Computed values

[MS2] NiPd3 [P4/nmm]: magnetic moment = 0.46 μB per atom
[MGGAC] FeNi4Pt3 [Pmm2]: density of states within about 0.2 eV of the Fermi level = 0.652 states/eV per atom, spin polarisation near the Fermi level = -55.18 %, largest spin moment on one atom = 3.261 μB
[DFT (LDA)] Ta2Zn [Fmmm], under uniaxial strain of -1% in the [010] direction: density of states within about 0.2 eV of the Fermi level = 0.829 states/eV per atom, mean Fermi velocity = 4.412 10⁵ m/s
[WC] hcp Cd [P63/mmc], at 4.5 GPa (remark: doubtful: the k-mesh, or the interpolation on it, may be too coarse): volume = 19.6 Å³ per atom; vs experiment: Cd (P63/mmc) at ambient pressure: volume 21.59 Å³/atom (diffraction)
[PBEsol+D3(BJ)] Ba2O2S2Sn [P2_1/m]: calculated band gap = 2.23 eV
[r2SCANh] F6MnNa2 [P-31m], AFM stacking of FM (10-10) layers: calculated band gap = 4.82 eV
[PET-OMat-S (machine-learned potential)] PtZr3 [Cmcm]: lowest optical phonon at the zone centre (negative if imaginary) = 63.31 cm⁻¹
[r2SCAN+D3(BJ)] SnIBr2 [C2/m]: formation energy = -0.83 eV per atom
[SOGGA] AgCu5P [P4/mmm]: reflectance at 589 nm = 61.27 %, refractive index at 589 nm = 2.087, extinction coefficient at 589 nm = 3.467, refractive index at 193 nm = 1.309, extinction coefficient at 193 nm = 1.632
[MS-B86bl] O8Si2SnZr [I-4], (001) plane strained biaxially by -3% (remark: doubtful): hole mass (harmonic mean over directions) = 1.725 m_e
[DFT-HSE06] Co2Pt5Sn [I4/mmm]: volume = 15.2 Å³ per atom
[DFT-HSE06] Al5As2P3 [C2]: formation energy = -0.69 eV per atom
[optB86b-vdW] Al4CCl6O [R3m]: electron effective mass = 1.56 electron masses
[DFT-PBEsol] Fe3Mn3Pt2 [R-3m], at a pressure of 4.5 GPa (remark: not the ground state): change in volume = -2.201 %
[DFT-PBEsol] Ca2WTiO6 [C2/m]: calculated band gap = 0.00 eV
[HSE06+D3] CH3N3O2Se [P-1], on the lattice of CH3N3O2S (remark: doubtful): hole mass (harmonic mean over directions) = 3.294 m_e